Calculated properties

nickel oxyhydroxide (NiO(OH)) in Cm
functional: r2SCANh
theoretical least direct gap: 1.59 eV
density: 4.71 g/cm³
measured: NiO(OH) (β): density 4.68 g/cm³

alpha-lead(II) oxide in P4/nmm
functional: HSE06+D3
theoretical least direct gap: 3.31 eV
theoretical band gap with spin-orbit coupling: 1.71 eV
density: 9.70 g/cm³
energy above competing phases: -173 meV/atom
measured: smallest direct gap 2.84 eV (300 K, optical absorption), band gap 1.9 eV (tetragonal alpha-PbO, optical measurement), density 9.14 g/cm³ (litharge)

Ga10Si2O19 in Cmc21
functional: HSE06
theoretical least direct gap: 4.16 eV
theoretical band gap with spin-orbit coupling: 4.11 eV
density: 4.77 g/cm³
energy above competing phases: 74 meV/atom

scandium titanium oxide ScTiO3 in R-3
functional: r2SCAN+U
theoretical least direct gap: 1.44 eV

Ag2GaBO4 in I-4
functional: HSE06
theoretical least direct gap: 2.45 eV
theoretical band gap with spin-orbit coupling: 2.03 eV

Hf3GeO8 in I-42m
functional: r2SCAN
theoretical least direct gap: 5.40 eV

potassium lanthanum telluride KLaTe4 in P4/nbm
functional: HSE06
theoretical least direct gap: 1.85 eV
theoretical band gap with spin-orbit coupling: 0.94 eV

scandium tungsten oxide Sc2WO6 in P42/mnm
functional: HSE06
theoretical least direct gap: 3.95 eV
theoretical band gap with spin-orbit coupling: 3.86 eV

M-type gadolinium tantalate
functional: HSE06
theoretical least direct gap: 5.90 eV

LiNbO3-type zinc metatitanate in R3c
functional: HSE06
theoretical least direct gap: 4.70 eV
density: 5.23 g/cm³
energy above competing phases: 53 meV/atom
measured: ZnTiO3 (R-3): band gap 3.1 eV, density 5.16 g/cm³

tungsten technetium phosphide WTc2P12 in C2/c
functional: HSE06
theoretical least direct gap: 0.73 eV
theoretical band gap with spin-orbit coupling: 0.32 eV

zirconium titanium oxide Zr5Ti7O24 in Pc
functional: HSE06
theoretical least direct gap: 4.89 eV
theoretical band gap with spin-orbit coupling: 4.89 eV
density: 5.09 g/cm³
energy above competing phases: 28 meV/atom

ordered Cd0.5Zn0.5SiP2 in I-4
functional: HSE06
theoretical least direct gap: 2.13 eV

lithium barium arsenide LiBaAs in P-6m2
functional: r2SCAN
theoretical least direct gap: 0.99 eV

In2AlN3 in Cmc21
functional: HSE06
theoretical least direct gap: 2.10 eV
theoretical band gap with spin-orbit coupling: 2.10 eV
density: 6.12 g/cm³
energy above competing phases: 63 meV/atom

strontium praseodymium copper selenide SrPrCuSe3 in Pnma
functional: HSE06
remark: 4f levels left out
theoretical least direct gap: 1.82 eV
theoretical band gap with spin-orbit coupling: 1.76 eV

Cd4Te6O13Cl6 in P-1
functional: HSE06
theoretical least direct gap: 4.73 eV
theoretical band gap with spin-orbit coupling: 4.60 eV

barium calcium oxide BaCa2O3 in P-3m1
functional: r2SCAN
theoretical least direct gap: 3.10 eV

ZnInGaO4 in Imma
functional: HSE06
theoretical least direct gap: 3.38 eV
measured: ZnInGaO4 (R-3m): band gap 3.27 eV (powder, optical gap)

Ba2CaSeO6 in Fm-3m
functional: HSE06
theoretical least direct gap: 4.26 eV
theoretical band gap with spin-orbit coupling: 4.26 eV

ordered BeSn0.5Ge0.5P2 in I-4
functional: HSE06
theoretical least direct gap: 1.82 eV
theoretical band gap with spin-orbit coupling: 1.57 eV

yttrium scandium oxide Y3Sc5O12 in Ia-3d
functional: HSE06
theoretical least direct gap: 5.69 eV

strontium aluminate (SrAl2O4) in Pnma
functional: HSE06
theoretical least direct gap: 6.27 eV
theoretical band gap with spin-orbit coupling: 6.27 eV
density: 4.83 g/cm³
energy above competing phases: 182 meV/atom
measured: SrAl2O4 (P21): band gap 6.5 eV, optical gap 6.5 eV (onset of fundamental absorption in VUV spectra)

indium aluminum nitride InAl2N3 in Cmc21, spin-unpolarized
functional: r2SCAN
theoretical least direct gap: 2.28 eV

barium gallium selenide Ba5Ga4Se10 in Fmm2
functional: HSE06
theoretical least direct gap: 2.85 eV
theoretical band gap with spin-orbit coupling: 2.81 eV

LuAP perovskite
functional: r2SCAN
theoretical least direct gap: 6.74 eV

HfRhBi in F-43m
functional: r2SCAN
theoretical least direct gap: 0.52 eV

lutetium zirconium oxide Lu2ZrO5 in P-1
functional: HSE06
theoretical least direct gap: 5.17 eV

OsSb2 in Pnnm
functional: HSE06
theoretical least direct gap: 1.45 eV
theoretical band gap with spin-orbit coupling: 0.93 eV
measured: optical gap 0.21 eV (at 298 K, by diffuse reflectance)

barium cobalt orthosilicate (BaCoSiO4) in P63
functional: HSE06
theoretical least direct gap: 4.44 eV

indium tin selenide In4SnSe4 in Pa-3
functional: HSE06+D3
theoretical least direct gap: 1.86 eV
theoretical band gap with spin-orbit coupling: 1.72 eV
density: 5.95 g/cm³
energy above competing phases: -19 meV/atom
measured: band gap 1.6 eV (powder, diffuse reflectance UV-visible spectroscopy)

sodium hydrogen cyanamide (NaCN2H) in Pbcm
functional: HSE06
theoretical least direct gap: 5.56 eV